Computed values

| crystal | space group | system | theory | remark | result | measured |
|---|---|---|---|---|---|---|
| Pb2Sn2SeSTe2 | Pm | - | BLYP | - | formation energy per atom -0.43 eV atom⁻¹ | - |
| barium calcium fluoride (BaCaF₂) | R3̄m, no. 166 | - | DFT (PBEsol) | without LO-TO splitting | highest optical phonon frequency at Γ 313 cm-1 | - |
| Ba2CaF6 | Immm | on the lattice of Ba2PbF6 | DFT (PBEsol) | - | min. optical phonon freq. at Γ (imag. as negative) -41.43 cm-1; mean high-frequency relative permittivity 2.343; directionally averaged long-wavelength refractive index 1.531 | - |
| Ga₃BNP₃ | Cm, no. 8 | - | HSE06 hybrid DFT | - | calculated minimum vertical band gap 0.289 eV | - |
| MnCu₂Al Heusler alloy | Fm3̄m, no. 225 | - | DFT (PBEsol) | - | volume 12.5 Å3/atom | volume 13.17 Å³/atom (diffraction) |
| barium nickel bismuth oxide (BaNiBiO₆) | P312, no. 149 | - | MACE-MPA-0 (machine-learned potential) | - | volume 15.6 Å3/atom | - |
| bismuthinite (Bi₂S₃) | Pnma, no. 62 | - | rVV10 | without LO-TO splitting | highest optical phonon frequency at Γ 279 cm-1 | - |
| intermetallic Zr₄PdAg | I422, no. 97 | - | r2SCAN meta-GGA | - | density ρ 7.754 g/cm^3; average nearest-neighbor distance 2.831 Å; a-axis length 6.778 Å; c-axis length 5.400 Å; average Ag-site bond length (10 nearest neighbors) 2.857 Å | - |
| NbCu2 | P6/mmm | - | HISS+SOC | - | calculated energy band gap 0.00 eV | - |
| cesium silver phosphide (Cs₃Ag₃P₂) | R3̄m, no. 166 | - | PET-OMat-S (machine-learned potential) | without LO-TO splitting | highest optical phonon frequency at Γ 289 cm-1 | - |
| stannite-type MgCu₂SnS₄ | - | - | DFT (PBEsol) | - | volume 20.2 Å3/atom | - |
| Na3LiH4Se4 | P1 | - | PBEsol+D3 | doubtful: it includes the strain energy of another functional's geometry | alloy formation enthalpy from the Cc parent compounds LiHSe and NaHSe 3.020 meV/atom | - |